First-principles data

HSE predicts that rhombohedral CCs₃NO (R3c, no. 161) has a calculated band gap Eg of 2.25 eV. HSE gives tetragonal B₂BaSe₄ (I4/m, no. 87) a calculated band gap Eg of 3.19 eV. HSE predicts that Cs2KSb (Fm-3m) has a calculated band gap Eg of 0.86 eV. r²SCAN predicts that tetragonal Ni-Ga compound Ni₉Ga₇ (I4/mmm, no. 139) has a calculated band gap Eg of 0.00 eV. DD-r2SCANH with spin-orbit coupling predicts that tetragonal Lu₂O₅Se₂Ti₂ (I4/mmm, no. 139) has a calculated band gap Eg of 1.27 eV. r²SCAN predicts that rhombohedral TlBiHf₂O₆ (thallium bismuth hafnium oxide) (R3, no. 146) has a calculated band gap Eg of 2.75 eV. Experimentally, MoSeS (P3m1) has a band gap of 1.96 eV (film, 1 layer, 13 K, scanning tunnelling spectroscopy). r2SCAN+D4 gives MoSeS (R-3m) a calculated band gap Eg of 0.28 eV. HSE predicts that trigonal B₂C₃S₂Si₃ (P3m1, no. 156) has a calculated band gap Eg of 2.30 eV. DD-RSH-CAM with spin-orbit coupling gives hexagonal K₃As (potassium arsenide) (P6₃/mmc, no. 194) a calculated band gap Eg of 1.07 eV. HSE06+D3 gives rhombohedral Sb₂Se₂Te (R3m, no. 160) a calculated band gap Eg of 0.68 eV. GGA-PBE gives Cs2MgSiO4 (F-43m) a calculated band gap Eg of 4.13 eV. HSE predicts that tetragonal CsKCd₂F₆ (cesium potassium cadmium fluoride) (P4/mmm, no. 123) has a calculated band gap Eg of 5.25 eV. r2SCAN+rVV10 predicts that RbK3Br4 (Pm-3m) has a calculated band gap Eg of 4.96 eV. GGA-PBE predicts that orthorhombic K₂Be₃S₄ (potassium beryllium sulfide) (Ibam, no. 72) (spin-restricted) has a calculated band gap Eg of 3.54 eV. As measured, BaAg2GeS4 (I-42m) has a band gap of 2.12 eV (tetragonal). HSE gives BaAg2GeS4 (I-42m) a calculated band gap Eg of 1.65 eV. HSE gives orthorhombic La₂SnS₅ (lanthanum tin sulfide) (Pbam, no. 55) a calculated band gap Eg of 0.58 eV.